Calculated properties

Co5Ni3SiGe3 [P3m1], at 4 GPa by PBEsol -> mean density of states in a window of roughly ±0.4 eV centred on E<sub>F</sub> 0.820 states/eV per atom, degree of spin polarisation around E<sub>F</sub> -8.68 %, largest single-site spin moment (m<sub>max</sub>) 0.374 μB
InAl<sub>3</sub>Sb<sub>4</sub> [Pmm2, no. 25], biaxial ε<sub>∥</sub> = -2.25%, (100) plane by PBE (remark: doubtful) -> static dielectric constant 15.3
CoFe [Pm-3m, no. 221] by PBE -> net magnetization 2.26 Bohr magnetons per atom; vs experiment: saturation moment per atom 2.42 μB (magnetization)
SnScSbTe<sub>4</sub>, 2D sheet by PBE (remark: doubtful) -> EA 3.88 eV